First-principles data

formula, space group, system, functional, remark, result, expt.
CsBC, No. 194, -, TM, -, reflectance at 589 nm 31.66 %; extinction coefficient at 589 nm 1.269; extinction coefficient at 193 nm 0.803, -
LuScGe₂O₇, No. 5, -, DFT (LDA), doubtful: it includes the strain energy of another functional's geometry, energy of formation -2.86 eV/atom, -
Ti₄Pd₃PtGe₄, No. 215, -, DFT (r2SCAN), -, energy of formation -0.75 eV/atom, -
Ti₂GaC, No. 160, -, HSE12s, -, calculated band gap 0.00 eV, -
V₄SnN₂Se, No. 187, -, DFT-PBEsol, -, transverse speed of sound in a polycrystal 2.619 km/s; elastic Debye temperature 378.9 K, -
ordered ZnS₀.₈Se₀.₂, No. 160, -, HSE03, -, calculated band gap 2.45 eV, -
MoN, P63/mmc, "+1.5% uniaxial strain along [0001], other dimensions held", DFT (r2SCAN), -, "density of states within about 0.2 eV of the Fermi level 0.357 states/eV per atom; energy relative to the unstrained cell 5.392 meV/atom; uniaxial stress, positive in tension 11.33 GPa", -
AlSiCN, No. 156, -2.4% equibiaxial strain in (0001), CHGNet 0.3.0+D3(BJ) (machine-learned potential), -, "energy relative to the unstrained cell 12.01 meV/atom; mean in-plane stress, positive in tension -8.341 GPa", -
PbCd₂SeTe₂, No. 8, "ε = +1.5% along [010], all other strain components zero", DFT (r2SCAN), -, lowest optical phonon at the zone centre (negative if imaginary) 25.20 cm⁻¹; mean electronic relative permittivity 7.441; long-wavelength refractive index (mean over directions) 2.728, -
BaS₂ (barium disulfide), No. 71, -, PBEsol+D3(BJ), -, volume 28.1 Å³/atom, BaS2 (C2/c): volume 29.04 Å³/atom (diffraction)
HfO2, Pca21, at 2.5 GPa, PET-OMAD-S+D3(BJ) (machine-learned potential), -, mean lattice thermal conductivity at 300 K 12.89 W/(m K); mean lattice thermal conductivity at 300 K with a single isotope of each element 12.94 W/(m K), HfO2 (phase not stated) at ambient pressure: thermal conductivity 1.67 W/(m K) (311 K)
Cs₂ZrBr₃Cl₃, No. 1, -, DFT (r2SCAN), -, energy of formation -2.18 eV/atom, -
NaAlVO4, I-4, -, hybrid DFT (HSE06), -, calculated band gap 2.56 eV, -
ZnPbF₆, No. 148, -, DFT (LDA), -, volume 12.5 Å³/atom, volume 13.86 Å³/atom (diffraction)
LaPdGe2Si, I4mm, -2% biaxial strain in the (100) plane, DFT (LDA), doubtful, energy relative to the unstrained cell 6.993 meV/atom, -
ordered GaP₀.₅Sb₀.₅, No. 122, -, PBEsol+D3(BJ), doubtful: it includes the strain energy of another functional's geometry, energy of formation -0.19 eV/atom, -
ordered CdS₀.₅Te₀.₅, No. 166, at p = 2 GPa, DFT (LDA), without LO-TO splitting, top optical phonon 205 cm-1, -
RaMgAsH, P3m1, -, DFT (r2SCAN), -, volume 24.1 Å³/atom, -
Cu₃Sc₃SeS₅, No. 157, -, optB88-vdW, doubtful: it includes the strain energy of another functional's geometry, energy of formation -1.27 eV/atom, -
LaAl2Si2, P-3m1, "+3% biaxial strain in the (0001) plane, other dimensions held", DFT (r2SCAN), -, mean distance to the nearest neighbour 2.666 Å; shortest distance from Si to its first shell of neighbours 2.538 Å; longest distance from Si to its first shell of neighbours 2.586 Å, -
SrLaAu2P2, P-3m1, -2.4% uniaxial strain along [11-20], r²SCAN+rVV10+SOC, -, "density of states within about 0.2 eV of the Fermi level 0.327 states/eV per atom; energy relative to the unstrained cell 5.927 meV/atom; uniaxial stress, positive in tension -3.547 GPa", -
CdCuVO₄, No. 8, -, PET-OMat-S (machine-learned potential), -, shear modulus (Hill average) 29.69 GPa; Young's modulus (Hill average) 81.96 GPa; Poisson's ratio (Hill average) 0.380; longitudinal speed of sound in a polycrystal 5.207 km/s; transverse speed of sound in a polycrystal 2.290 km/s; elastic Debye temperature 334.4 K, -
ordered Mg₂Si₀.₅Ge₀.₅O₄, No. 82, -, SevenNet-0 (machine-learned potential), -, energy of formation -2.57 eV/atom, -
InS (indium monosulfide), No. 58, -1% equibiaxial strain in (100), DFT-PBEsol, -, volume 23.1 Å³/atom, unstrained InS (Pnnm): volume 23.29 Å³/atom (diffraction)
K₃TaS₂Se₂, No. 42, -, DFT (r2SCAN), -, lowest optical phonon at the zone centre (negative if imaginary) 55.17 cm⁻¹; mean electronic relative permittivity 3.716; long-wavelength refractive index (mean over directions) 1.928, -
K₂Na₂PbO₄, No. 12, -, SevenNet-l3i5+D3(BJ) (machine-learned potential), -, volume 17.0 Å³/atom, -
BeCu2Br4, I-42m, -, DFT (r2SCAN), -, mean electron mass 0.28 m_e, -
YCuSi, P4/nmm, -, BEEF-vdW, -, volume 18.5 Å³/atom, YCuSi (P63/mmc): volume 18.49 Å³/atom (diffraction)
GaVO4, Cmcm, -, PET-MAD-S 1.6+D3(BJ) (machine-learned potential), -, volume 11.4 Å³/atom, -
hcp silver, -, -, SevenNet-0 (machine-learned potential), -, volume 18.1 Å³/atom, volume 17.81 Å³/atom (diffraction)
Au₃Zn, No. 65, -, DFT (LDA), -, density of states within about 0.2 eV of the Fermi level 0.289 states/eV per atom; mean Fermi velocity 9.706 10⁵ m/s, -
Sc2GeSe4, R-3m, -, HSE06+D3(BJ), -, calculated band gap 0.00 eV, -